formula; space group; case; experiment; functional; remark; result
Ba2UMnS5O; I4mm; -; -; r²SCANh; -; highest spin moment of any atom 4.275 Bohr magnetons
LuSn2 intermetallic; Cmcm, #63; (001)-oriented surface, 6.4 Å slab; -; HSE06; -; density of states within about 0.2 eV of the Fermi energy 0.612 states/eV per atom
AgS2Sb; Pnma, #62; -; -; PET-MAD-S 1.6 (machine-learned potential); -; "G_VRH 10.59 GPa; VRH Young's modulus 28.76 GPa; max. Γ phonon freq. (computed cell) 325.7 1/cm; polycrystalline Poisson's ratio ν (Hill average) 0.357; isotropic aggregate VP 3.068 km s⁻¹; transverse acoustic velocity vT in polycrystalline form 1.445 km s⁻¹"
calcium rhodium germanide (CaRh2Ge2); I4/mmm, #139; neutral vacancy on the germanium sublattice, periodic cell with 25 atoms; -; HISS; -; density of states within about 0.4 eV of the Fermi energy 0.310 states/eV per atom
Ac2ClNO; P3m1, #156; iodine dopant on a chlorine site, site fraction 1/9; -; HSE06; -; "lattice parameter along the a axis 4.221 angstrom; c-axis length 7.707 angstrom; avg. dopant–NN distance (18 neighbors) 3.810 angstrom; per-atom volume change ΔV/V0 1.850 %"
CdHgOSe; Pca2_1, #29; -; -; r2SCAN; -; formation enthalpy -0.63 eV atom⁻¹
LaIn2BiTe4; P2/m; Cd substituting for Bi, 1 in 4; -; r2SCAN; -; substitution energy -0.14 eV
Hg2SeTe; Pmn2_1, #31; (100)-oriented surface, 9.0 Å slab; -; r2SCAN; -; surface energy per unit area 0.14 J/m^2
CNTaTi; R3m, #160; oxygen dopant on a carbon site, site fraction 1/7; -; LAK; doubtful: it includes the strain energy of another functional's geometry; substitution energy -2.26 eV
tin sulfide (SnS2); I4_1/amd, #141; lead dopant on a tin site, site fraction 1/8; -; PET-OMat-S (machine-learned potential); -; substitution energy 1.22 eV
Y2TaNbSe8; C2; -; -; PBEsol; -; formation enthalpy -1.11 eV atom⁻¹
RhCo2Ni2Al5; P4/mmm; -; -; OFR2; -; "density of states within about 0.2 eV of the Fermi energy 0.425 states/eV per atom; spin polarization near the Fermi level 5.79 %; highest spin moment of any atom 0.419 Bohr magnetons"
VPd3 intermetallic; P6_3/mmc, #194; (0001)-oriented surface, 8.8 Å slab; -; HSE06; doubtful: the cells may be in different spin or electronic states, so their differences needn't come from the stated change; work function 4.52 eV
Ba2CuO3; Immm; -; -; optB88-vdW; -; density of states within about 0.4 eV of the Fermi energy 0.124 states/eV per atom
OSrTeZn; P2_1, #4; indium dopant on a zinc site, site fraction 1/8; -; HSE06; -; substitution energy 1.45 eV
Co3Pt2Ni3 intermetallic; P-4m2, #115; neutral platinum antisite on the cobalt site (next to 2 Co, 6 Ni and 4 Pt), 32-atom host supercell, chemical potentials taken from the elemental phases; -; r²SCAN+rVV10; doubtful: it includes the strain energy of another functional's geometry; defect formation energy 0.12 eV
Mg4PdAu2 intermetallic; R-3m, #166; -; -; PET-OMAD-S (machine-learned potential); -; lowest zone-center optical phonon frequency (negative if imaginary) 59.19 1/cm
Ba8PS15Te4; Cm, #8; -; -; r2SCAN; doubtful; calculated largest gap near EF 0.724 eV
N2SiTi4; Cmcm, #63; oxygen dopant on a nitrogen site, site fraction 1/12; -; r2SCAN; -; "lattice parameter along the a axis 3.150 angstrom; b 10.13 angstrom; c-axis length 10.60 angstrom; avg. dopant–NN distance (6 neighbors) 2.157 angstrom; per-atom volume change ΔV/V0 0.022 %"
PdNb2Se6; C2/m; Sb substituting for Se (site 2 of 3), 1 in 30; -; r2SCAN; -; density of states within about 0.4 eV of the Fermi energy 0.240 states/eV per atom
K2NiF4-type Ba2O4Zr; -; -; volume 17.16 Å³/atom (diffraction); r2SCAN; -; volume 16.9 Å³/atom
Ni3V2O8; Cmce; Nb substituting for V, 1 in 4; -; r2SCAN; -; "lattice parameter along the a axis 5.916 angstrom; b 11.46 angstrom; c-axis length 8.276 angstrom; avg. dopant–NN distance (4 neighbors) 1.858 angstrom; per-atom volume change ΔV/V0 2.492 %"
MgMo3S4; P-1; Sc substituting for Mg, 1 in 4; -; r2SCAN; -; "M_tot per cell 1 Bohr magnetons; highest spin moment of any atom 0.311 Bohr magnetons"
LuRh2 Laves phase; -; -; -; HSE06; -; density of states within about 0.4 eV of the Fermi energy 0.515 states/eV per atom